{"formula": "Sn₂Ge₅Se₃Te₄", "sg": "Cm, #8", "case": "+3% equibiaxial strain in (100)", "xc": "HSE06", "calculated lowest direct bandgap [eV]": 0.328}
{"formula": "CrTi₂HfN₄ (chromium titanium hafnium nitride)", "sg": "R3m, #160", "xc": "MACE-MPA-0 (machine-learned potential)", "minimum optical phonon frequency ω_min at the Γ point (imaginary modes negative) [cm-1]": 101.7}
{"formula": "Sb₂Te₃", "sg": "R-3c, #167", "xc": "TASK", "calculated E_gap [eV]": 0.00, "experiment": "Sb2Te3 (R-3m): band gap 0.28 eV"}
{"formula": "LiCd₂ScTe₄ (lithium cadmium scandium telluride)", "sg": "I-42m, #121", "xc": "PBEsol", "crystallographic density Dx [g/cm³]": 4.901, "mean NN distance [Å]": 2.763, "lattice constant a [Å]": 6.467, "mean distance between the scandium site and the 4 closest atoms [Å]": 2.774}